Calculated properties

Compound, Symmetry, System, Method, Remark, Calculated band gap [eV], measured
rock-salt AgCl, Fm-3m, shear strain of +3% between the [001] and [110] directions, GFN1-xTB (tight binding), -, 1.85, unstrained AgCl (Fm-3m): band gap 3.0 eV
CoNiSi4, P4/nmm, -, RPBE, -, 0.00, -
Ba2LuNbO6, Fm-3m, -, r²SCAN, -, 3.51, -
Ge6Sn2Se7Te, Pm, -, HSE06, doubtful: the gap is so narrow that the bands may be crossed or inverted, 0.14, -
Li2NbSe2, P-4m2, -, PBEsol, -, 0.00, -
BSb, -, sheet, HSE06@PBE, -, 0.61, -
WSeTe, P-6m2, -, PBE, -, 0.65, -
HfSSe, P2_1/m, "+1.6% [001] uniaxial strain, lateral dimensions fixed", GW (G0W0 from PBE), -, 1.35, -
ordered MgS0.5Se0.5, P3m1, 6 GPa, GW (G0W0 from LDA), -, 4.40, -
CaMgRb2F6, Fm-3m, -0.5% uniaxial strain along [001], PBEsol+D3, -, 6.58, -
InAlPAs, Pmm2, "+1% uniaxial strain along [001], other dimensions held", AM05, -, 1.01, -
Ca3SiO, Imma, "(001) biaxial strain, ε = -2%", PBE, doubtful: the gap is so narrow that the bands may be crossed or inverted, 0.06, "unstrained Ca3SiO (Imma): band gap 0.87 eV (powder, diffuse reflectance)"
cubic CsPbI3, -, -, HSE06, -, 1.99, -
In2Ga2AlAs5, R3m, "ordered, space group R3m, 14% unlike pairs", HSE06, -, 0.81, -
In3Ga4AlSe8, P3m1, +2% uniaxial strain along [1-100], HSE06@PBE, -, 1.11, -
Sr2ZrTiO6, P4/mmm, -, PBEsol, -, 2.34, -
Mg3Ti2O7, Cmc2_1, "(001) biaxial strain, ε = +2.4%", HSE06, -, 4.41, -
Cs2Pb2Cl3Br3, P-4m2, -, HSE06@PBE, -, 2.51, "CsPbBr1.5Cl1.5 (alloy, Pnma): band gap 2.6 eV (diffuse reflectance)"
cubic SrHfO3, -, -, GW (G0W0 from PBE), -, 5.60, band gap 6.1 eV (cubic perovskite)
CdZnSSe, R3m, "(0001) biaxial strain, ε = +0.5%", HSE06@PBE, -, 1.54, "Cd0.5Zn0.5S0.5Se0.5 (wurtzite, P63mc): band gap 2.43 eV (film, 300 K, optical transmission)"
KLaRu2O6, P4/mmm, shear strain of +6.75% between the [100] and [001] directions, SCAN, -, 0.00, -
wurtzite SiGe, P63mc, "+2.4% biaxial strain in the (11-20) plane, other dimensions held", GFN1-xTB (tight binding), -, 0.44, "Si0.5Ge0.5 (alloy, amorphous): optical gap 1.45 eV (film, hydrogenated a-Si,Ge:H, about 50 at.% Ge, glow discharge, Tauc plot)"
Cd2HfZrO6, R3, -, WC, -, 2.35, -
ZnSnO2, I4mm, -, LDA+U, -, 1.08, -
RhCoAl2, P4/mmm, under uniaxial strain of +1.5% in the [100] direction, RPBE, -, 0.00, -
AsBNP, P3m1, -, revPBE+D3(BJ), -, 0.00, -
RbNaH2O2, Pm, under uniaxial strain of -1% in the [001] direction, HSE06@PBE, -, 4.35, -
In2GaAlO6, Cm, -, PBEsol+D3, -, 1.54, -
HfNb, R-3m, -, PBE, -, 0.00, "HfNb (phase not stated): band gap 0 eV (a metal, no gap)"
ordered GaTe0.25Se0.75, P3m1, under uniaxial strain of +1% in the [0001] direction, HSE06@PBE, -, 1.18, -
YInN2, R-3m, -, GW (G0W0 from PBEsol), -, 2.40, -
ScAl5N6, R32, -, LDA, -, 2.69, -